Calculated properties

formula  space group  case  functional  remark  result  experimental value
As3GaIn2  P3m1, trigonal  -  PET-MAD-S 1.6 (machine-learned potential)  -  energy of formation -0.38 eV per atom  -
CO6Ti2  C222, orthorhombic  -  SevenNet-0 (machine-learned potential)  -  energy of formation -2.38 eV per atom  -
Mo4W3  Fmmm, orthorhombic  +0.8% biaxial strain parallel to (001)  PBE  -  lattice constant a 3.198 Å; lattice constant b 4.525 Å; lattice constant c 31.17 Å; density 13.77 g/cm³; mean distance to the nearest neighbour 2.737 Å; shortest distance from W to its first shell of neighbours 2.743 Å  -
ordered W0.25Mo0.75O3  -  2D slab, in-plane ε_xx = ε_yy = -2%  HSE06@PBE  -  theoretical smallest direct gap 3.745 eV  -
GeNiPtSi  Pmc21, orthorhombic  uniaxial strain ε = +3% along [001]  PBEsol  -  lattice constant a 3.459 Å; lattice constant b 5.865 Å; lattice constant c 5.579 Å; density 10.40 g/cm³; mean distance to the nearest neighbour 2.342 Å; shortest distance from Pt to its first shell of neighbours 2.366 Å  -
hcp platinum  P63/mmc, hexagonal  +4.5% (0001) biaxial strain, out-of-plane dimension fixed  EAM (force field)  without LO-TO splitting  top optical phonon 106 cm⁻¹  -
diplatinum silicide  I4/mmm, tetragonal  -  PBE  -  volume 15.8 Å³ per atom  volume = 15.49 Å³/atom (diffraction)
Ag3Au  R-3m, rhombohedral  -  PBEsol  -  density of states within about 0.2 eV of the Fermi level 0.255 states/eV per atom; mean Fermi velocity 13.28 10⁵ m/s  -
HfV2W3  Cmmm, orthorhombic  -  SevenNet-l3i5 (machine-learned potential)  -  lowest optical phonon at the zone centre (negative if imaginary) 23.01 cm⁻¹  -
Hf2TiSiO8  I-4m2  -1% biaxial strain in the (001) plane  LDA  -  volume 11.0 Å³ per atom  -
Ir3La  R-3m, rhombohedral  -0.8% biaxial strain parallel to (0001)  PBEsol  -  theoretical band gap 0.00 eV  unstrained Ir3La (R-3m): band gap = 0 eV (a metal, no gap)
ordered ZrS1.5Se0.5  P3m1, trigonal  cell parameters taken from Mo2S3Se  PBE  -  theoretical band gap 0.00 eV  -
MnNbS4  Amm2, orthorhombic  +1.6% biaxial strain parallel to (100)  rev-vdW-DF2  -  longest distance from Nb to its first shell of neighbours 2.476 Å; strain normal to the (100) plane -0.846 %  -
antiperovskite Fe3NPd  -  -  TPSS  -  net moment 1.63 μB per atom  -
PbSnO3  P4mm  -  GW (G0W0 from PBE)  -  theoretical smallest direct gap 2.824 eV  PbSnO3 (Fd-3m): band gap = 2.8 eV (powder, UV-vis diffuse reflectance)
IrMn3  P63/mmc, hexagonal  uniaxial strain ε = -2.25% along [1-100]  PBE  -  density of states within about 0.2 eV of the Fermi level 1.104 states/eV per atom; energy relative to the unstrained cell 7.309 meV/atom; uniaxial stress, positive in tension -9.250 GPa  -
SmLaSb2Te2  P4mm  -  PBEsol  -  volume 29.2 Å³ per atom  -
aluminium arsenide  -  cell parameters taken from AlP  PBE  -  mean electronic relative permittivity 9.014; long-wavelength refractive index (mean over directions) 3.002; birefringence (extraordinary less ordinary index) 0.000  unstrained AlAs (F-43m): refractive index = 3.18 (near band-gap wavelength); unstrained AlAs (zincblende, F-43m): electronic permittivity = 8.16
GaO3Sc  P63/mmc, hexagonal  -  r2SCAN  -  energy of formation -2.97 eV per atom  -
Bi2TiScO6  Amm2  -  AM05  -  volume 13.4 Å³ per atom  -
ordered KTa0.5Nb0.5O3  Fm-3m, cubic  -  r2SCAN  -  energy of formation -2.89 eV per atom  -
CGeSi2  P3m1, trigonal  uniaxial strain ε = -1.5% along [0001]  PBE  -  lattice constant a 3.484 Å; lattice constant c 23.41 Å; density 3.802 g/cm³; mean distance to the nearest neighbour 2.060 Å; shortest distance from Si to its first shell of neighbours 1.889 Å; longest distance from Si to its first shell of neighbours 2.351 Å  -
KFe11O17  R3m  -  PBE+U  -  energy of formation -1.72 eV per atom  -
CuLaO4Sr  I4mm, tetragonal  -  LDA  -  energy of formation -2.58 eV per atom  -